crystal	symmetry	system	theory	remark	result	experiment
Pd5NiPt2Ge4Si4	I4mm	-	DFT (PBEsol)	-	E_f -0.51 eV/atom	-
L10 AlMn	-	Pd incorporated on the Al sublattice, 1/16 substitution	r²SCAN+rVV10	-	DOS within ~0.4 eV of E_F 0.542 states/eV per atom; DOS spin polarization near E_F -39.58 %; total spin moment per cell 44.7 Bohr magnetons; maximum site-projected spin moment 3.040 Bohr magnetons	-
AlBN2	P-4m2	(100) surface, 7.0 Å film	DFT-LDA	-	calculated E_gap 2.15 eV	-
Ce6CoSn2	P-62m	-	optB88-vdW	doubtful	total magnetic moment per atom 0.11 μB/atom	-
wurtzite MgSe	P63mc	-	DSH	-	calculated widest band gap in the vicinity of the Fermi level 4.590 eV; calculated electronic gap between occupied and empty levels 4.590 eV	MgSe (zinc blende, F-43m): band gap = 4.05 eV (300 K)
Sn5CdTe6	C2/m	-	r2SCAN meta-GGA	-	lattice parameter a 7.748 Å; b 13.41 Å; unit-cell parameter c 7.747 Å	-
CdK2Cl4	C2/m	-	HSE06 hybrid DFT	-	closest atom–atom distance 2.544 Å	-
Al2Pt8Rh	C2/m	(100) surface, film thickness 13.3 Å	r2SCAN meta-GGA	-	E_surf 2.01 J m-2	-
Bi2La6AsTe3	P-1	Ge incorporated on the Bi sublattice, 1/6 substitution	HSE06 hybrid DFT	-	substitution energy E_sub 0.19 eV	-
Ga2Mg2Ca2Sr	R-3m	(11-20) surface, film thickness 7.3 Å	BEEF-vdW	doubtful: it includes the strain energy of another functional's geometry	E_surf 0.68 J m-2	-
Zn4Sc5La	P4/mmm	(101) surface, film thickness 13.1 Å	HSE06 hybrid DFT	doubtful: it includes the strain energy of another functional's geometry	E_surf 1.37 J m-2	-
WPtNi	I4mm	(100) surface, 6.8 Å film	DFT (PBEsol)	-	total magnetic moment per atom 0.08 μB/atom	-
Al2GaV5	I4/mmm	(100) surface, film thickness 9.1 Å	WC	doubtful: it includes the strain energy of another functional's geometry	E_surf 2.10 J m-2	-
ScHf2Al9	P4/mmm	Pb substituting for Al (site 4 of 4), 1 in 36	DFT (PBEsol)	-	substitution energy E_sub 1.56 eV	-
Sc2HfIn3	P4/mmm	(101) surface, 9.2 Å film	HSE12s	-	vacuum work function 3.68 eV	-
PdSmP	P6_3/mmc	-	DFT (PBEsol)	-	DOS within ~0.2 eV of E_F 2.845 states/eV per atom; DOS spin polarization near E_F 92.86 %; maximum site-projected spin moment 5.467 Bohr magnetons	-
α-Zr2N2S	-	-	HSE06 hybrid DFT	-	calculated E_gap 1.41 eV	Zr2N2S (P63/mmc): optical gap = 2.9 eV (film, nanostructure, 99 nm, ellipsometry)
FeAsTe	P21/c	(010) surface, 6.0 Å film	HSE06 hybrid DFT	-	E_surf 1.02 J m-2	-
WV6O12	R-3	(11-20) surface, film thickness 8.9 Å	PET-OMat-S (machine-learned potential)	-	E_surf 0.91 J m-2	-
Sb6SeTe8	P3m1	-	HSE06+D3(BJ)	-	calculated electronic gap between occupied and empty levels 0.165 eV; calculated widest band gap in the vicinity of the Fermi level 0.365 eV	-
MgSr3O	Pm-3m	F incorporated on the O sublattice, 1/8 substitution	r2SCAN meta-GGA	-	DOS within ~0.4 eV of E_F 0.667 states/eV per atom	-
In6P2As3Sb	P1	neutral antisite Sb on the As sublattice (site 2 of 3), supercell size: 24 atoms, reference: pure elements	HSE06 hybrid DFT	-	formation energy 0.50 eV	-
Ag5Au3	I-4m2	(100) surface, film thickness 10.2 Å	r2SCAN meta-GGA	-	average nearest-neighbor distance 2.862 Å; film thickness measured between the outermost atomic centers 8.242 Å; closest atom–atom distance 2.829 Å	-
AlAu6Y	C2/m	-	SG4	-	DOS within ~0.2 eV of E_F 0.298 states/eV per atom	-